First-principles data

TiSSe (space group Pc, No. 7) by LAK (remark: doubtful: it includes the strain energy of another functional's geometry) -> total energy with respect to the I212121-ordered phase 1.295 meV atom⁻¹
Pb3Nb2SnO9 (space group P-3m1, No. 164) by MACE-MPA-0 (machine-learned potential) -> E_form -1.9 eV/atom
Sn2Cr3S8 (space group C2/m) by MACE-MPA-0 (machine-learned potential) -> Hill shear modulus 28.08 GPa, modulus of elasticity (Hill average) 71.99 GPa, νH 0.282, aggregate compressional wave velocity VP 4.832 km/s, transverse wave speed cT in a polycrystalline solid 2.664 km/s, ΘD (elastic) 320.5 K
Ta5Mn4Fe (space group P4/mmm, No. 123) by PBEsol -> frequency of the lowest Γ-point optical mode (negative values denote imaginary frequencies) 52.50 1/cm
FeSbO4 (space group I41md, No. 109) by HSE06 -> a 6.543 Å, c 6.163 Å, D_calc 6.082 g/cm3, avg. NN distance rNN 1.970 Å, minimum first-shell distance around Fe 1.983 Å, maximum first-shell Fe–neighbour separation r_max 2.076 Å [expt.: FeSbO4 (rutile, P42/mnm): density = 6 g/cm³ (powder)]
ScTaCoSi2 (space group C2/m, No. 12), at 8 GPa by SevenNet-l3i5 (machine-learned potential) -> mean atomic volume 14 Å^3/atom
Rh2CoAs (space group I4/mmm, No. 139), at the lattice parameters of Rh2CoSb by HSE06 -> D(E) averaged from about 0.2 eV below to about 0.2 eV above EF 0.271 states/eV per atom, spin polarisation near the Fermi level 3.97 %, maximum local spin moment 2.412 μB
RbK4CuAs2 (space group R-3m) by M06-HF -> calculated energy gap 5.3 eV
Al5Ga2P6As (space group R3m), at 4 GPa by r2SCAN -> hole effective mass (harmonic mean over directions) 0.406 m_0
Fe4PtPd2Ni3 (space group P4mm, No. 99) by MACE-MPA-0 (machine-learned potential) -> frequency of the lowest Γ-point optical mode (negative values denote imaginary frequencies) 51.04 1/cm
CaNiSb2 (space group P4/nmm, No. 129) by PBEsol -> mean atomic volume 22 Å^3/atom
Ti5In3 (space group Cmmm, No. 65) by PBEsol -> E_form -0.2 eV/atom
Ca8Co (space group Fm-3m, No. 225), uniaxial strain ∥ [110]: +0.75% by PET-OMAD-S (machine-learned potential) -> mean atomic volume 37 Å^3/atom
Pt2SnSi2 (space group P63/mmc) by MACE-MPA-0 (machine-learned potential) -> Hill shear modulus 39.13 GPa, modulus of elasticity (Hill average) 107.8 GPa, C11 175.0 GPa, C12 123.5 GPa, C13 120.5 GPa, C33 253.3 GPa
D019 Ti3In (space group P63/mmc, No. 194), uniaxial strain ∥ [1-100]: +0.5% by r²SCAN-L -> D(E) averaged from about 0.2 eV below to about 0.2 eV above EF 0.942 states/eV per atom
EuAu (space group Cmcm), +0.8% biaxial strain in the (001) plane by PBEsol -> mean atomic volume 26 Å^3/atom
La2BiAs (space group P4/mmm, No. 123), at 2 GPa by SCAN+rVV10 -> D(E) averaged from about 0.2 eV below to about 0.2 eV above EF 0.087 states/eV per atom
AlGa (space group R-3m, No. 166) by AM05 -> D(E) averaged from about 0.2 eV below to about 0.2 eV above EF 0.395 states/eV per atom, Fermi-surface average of vF 14.25 10⁵ m/s
C18H10F2N2O4 (space group P-1) by r²SCAN+D3(BJ) -> D(E) averaged from about 0.4 eV below to about 0.4 eV above EF 0.087 states/eV per atom
AuCuO (space group P21/m, No. 11), +1% equibiaxial strain in (100) by HSE06 -> maximum first-shell O–neighbour separation r_max 2.063 Å
SnGeSi2O8 (space group P3) by optB88-vdW -> me* 1.14 m_0
Cu2HgSnTe4 (space group Aem2, No. 39) by r2SCAN -> total energy with respect to the I-42m-ordered phase 8.893 meV atom⁻¹
CrGe2 (space group P6222, No. 180) by r2SCAN -> hole effective mass (harmonic mean over directions) 1.371 m_0
Co3Pt2 (space group P-3m1, No. 164), -1.5% equibiaxial strain in (0001) by rSCAN -> D(E) averaged from about 0.2 eV below to about 0.2 eV above EF 0.791 states/eV per atom, spin polarisation near the Fermi level -38.98 %, maximum local spin moment 1.996 μB
TeAsI (space group P21/m, No. 11) by r²SCAN+D3(BJ) -> mean atomic volume 33 Å^3/atom
TaV2Rh3Ni6 (space group C2/m, No. 12), +1.5% equibiaxial strain in (100) by HISS -> calculated energy gap 0.0 eV
ZrGe2SSe5 (space group Cm, No. 8) by rev-vdW-DF2 -> mean atomic volume 24 Å^3/atom
TiW2TaCo8 (space group P3m1, No. 156) by PBEsol -> D(E) averaged from about 0.4 eV below to about 0.4 eV above EF 1.460 states/eV per atom, spin polarisation near the Fermi level -3.20 %, maximum local spin moment 0.436 μB
C8H8BrNO2 (space group P21, No. 4) by r²SCAN+D3(BJ) -> mean atomic volume 10 Å^3/atom [expt.: volume = 10.97 Å³/atom (296 K, diffraction)]
Fe3CoSi4 (space group R3, No. 146) by PBEsol -> mean atomic volume 11 Å^3/atom
CaZrPb2O6 (space group P4mm, No. 99) by LDA+U -> mean atomic volume 15 Å^3/atom
pyrochlore In2Si2O7 by PBEsol -> me* 0.27 m_0